Calculated properties

Crystal & Symmetry & System & measured & Functional & Remark & Result \\
\hline
TaFeGe & P$\bar{6}$2m, No. 189 & spin polarization neglected & - & PBE & - & N(E) within ~0.4 eV of E$_F$ 0.780 states/eV per atom \\
GeHf$_2$O$_6$ & C2, No. 5 & - & - & MACE-MPA-0 (machine-learned potential) & - & modulus of rigidity (Hill average) 27.30 GPa; Young's modulus (Voigt–Reuss–Hill average) 70.81 GPa; ν$_{VRH}$ 0.297; isotropic aggregate V$_P$ 4.118 km s⁻¹; polycrystalline transverse sound velocity 2.213 km s⁻¹; Debye temperature derived from elastic moduli 283.9 K \\
FeMn2Sn & Fm-3m & - & - & PET-OMat-S (machine-learned potential) & - & minimum optical phonon frequency ω$_{min}$ at the Γ point (imaginary modes negative) 181.8 cm-1 \\
InGaP2 & P3m1 & - & - & r2SCAN & doubtful: it includes the strain energy of another functional's geometry & heat of formation -0.40 eV atom⁻¹ \\
B2 ScRu & Pm$\bar{3}$m, No. 221 & +3% (111) biaxial strain, out-of-plane dimension fixed & - & LDA & - & minimum optical phonon frequency ω$_{min}$ at the Γ point (imaginary modes negative) 197.2 cm-1 \\
LiZnGa$_2$ & P2/m, No. 10 & - & - & MACE-MPA-0 (machine-learned potential) & - & cell volume per atom 16.0 Å³ per atom \\
beta-ZrNCl & - & under biaxial strain of -3% in the (0001) plane & - & r2SCAN & - & electron effective mass m* 0.74 mₑ \\
ZnC$_2$Se$_2$ & Pc, No. 7 & P = 4 GPa & - & PET-MAD-S 1.6 (machine-learned potential) & - & cell volume per atom 14.7 Å³ per atom \\
Hf$_2$TiS$_6$ & - & nanosheet, under an in-plane biaxial strain of +1% & - & vdW-DF & - & electron affinity (EA) 5.68 eV \\
FePtGeSi & P2$_1$, No. 4 & - & - & WC & doubtful: it includes the strain energy of another functional's geometry & heat of formation -0.32 eV atom⁻¹ \\
BiTaO$_4$ & Cmmm, No. 65 & - & BiTaO4 (Pnna): volume 13.72 Å³/atom (diffraction) & PBE & - & cell volume per atom 14.5 Å³ per atom \\
YSc$_7$N$_8$ & P4/mmm, No. 123 & - & - & PET-OMat-S (machine-learned potential) & - & modulus of rigidity (Hill average) 144.0 GPa; Young's modulus (Voigt–Reuss–Hill average) 343.2 GPa; C11 383.0 GPa; C12 75.89 GPa; C13 96.63 GPa; C33 366.6 GPa \\
ZrTaSi$_2$ & Pmm2, No. 25 & - & - & PET-MAD-S 1.6 (machine-learned potential) & doubtful: it relaxed to a cell whose proportions differ from the given one's by over 8% & minimum optical phonon frequency ω$_{min}$ at the Γ point (imaginary modes negative) 160.9 cm-1 \\
Bi$_8$Se$_3$S & P3m1, No. 156 & uniaxially strained by +1.6% along [0001] & - & PBE & - & cell volume per atom 31.6 Å³ per atom \\
IrNiGeSi & Pmc2$_1$, No. 26 & - & - & PBEsol & - & N(E) within ~0.2 eV of E$_F$ 0.341 states/eV per atom \\
RhAl2Ni & P3m1 & - & - & PET-OMat-S (machine-learned potential) & - & cell volume per atom 13.9 Å³ per atom \\